Simulation summary

Li₃Ni₂Cr₃S₈ in P3̄m1 / r²SCAN+rVV10 / density 3.81 g/cm³ / energy above competing phases 40 meV/atom / cohesive energy 4.22 eV/atom
Ni₂Fe₃F₁₀ in C2/m / r²SCAN+U / density 4.35 g/cm³ / energy above competing phases 27 meV/atom
SrLu2ZrO6 in R3 / r2SCAN meta-GGA / net magnetic moment 0.00 μB per atom
NaCaScO3 in C2/m / HSE06 hybrid DFT / calculated band gap 5.54 eV
cubic Laves phase PuMn₂ / DFT (PBE) / calculated band gap 0.00 eV
NiO in Fm-3m / PBE+U / formation energy -1.18 eV per atom [expt.: formation enthalpy = -240.6 kJ/mol (298 K, composition NiO1.005)]
Li₅Y₃Al₂Si₄ in Immm / DFT (PBE) / density 3.02 g/cm³ / cohesive energy 3.68 eV/atom / states at Fermi level 0.46 per eV per atom
güggenite (Cu₂MgO₃) / DFT (PBE) / volume 10.5 Å³ per atom [expt.: volume = 9.94 Å³/atom (diffraction)]